Sr2PbO3 (space group Immm) by r²SCAN+rVV10 -> volume 17 Å3/atom
PbHgBr3 (space group C2/m) by optB86b-vdW -> volume 34 Å3/atom
F4 Hg3 Mo1 O2 (space group C2, no. 5), ISPIN = 1 by r²SCAN+rVV10 -> volume 17 Å3/atom
ordered SiNI₀.₅Br₀.₅ (space group Pc, no. 7) by r²SCAN+rVV10 -> volume 20 Å3/atom
Y2NS (space group R-3m) by r2SCAN -> volume 18 Å3/atom
Li1 S2 Sb1 (space group C2/c, no. 15) by vdW-DF-cx -> volume 20 Å3/atom
filled skutterudite SrOs₄As₁₂ by r2SCAN -> volume 19 Å3/atom
Ca1 Cl4 F4 Pb3 (space group P4mm, no. 99) by r2SCAN -> volume 20 Å3/atom
K1 Te3 Zr2 (space group P-6m2, no. 187) by r2SCAN -> volume 29 Å3/atom
Na2LiAlF6 (space group C2/c) by r²SCAN+rVV10 -> volume 12 Å3/atom; vs measured: Na2LiAlF6 (P21/c): volume = 10.65 Å³/atom (diffraction)
Ni3Sn-type MoRh₃ by r2SCAN -> volume 14 Å3/atom; vs measured: volume = 14.02 Å³/atom (diffraction)
Bi1 Br3 (space group R-3c, no. 167) by r²SCAN+rVV10 -> volume 33 Å3/atom; vs measured: Bi1 Br3 (C2/m): volume = 36.37 Å³/atom (diffraction)
Ga6 K2 Se7 (space group P-6, no. 174) by r²SCAN+rVV10 -> volume 28 Å3/atom
O2 Se1 Y2 (space group I4/mmm, no. 139) by r2SCAN -> volume 18 Å3/atom
Sr2WO5 (space group Pna21) by r2SCAN -> volume 14 Å3/atom
As2 Ba1 Cu2 Na1 (space group P-3m1, no. 164) by r²SCAN+rVV10 -> volume 22 Å3/atom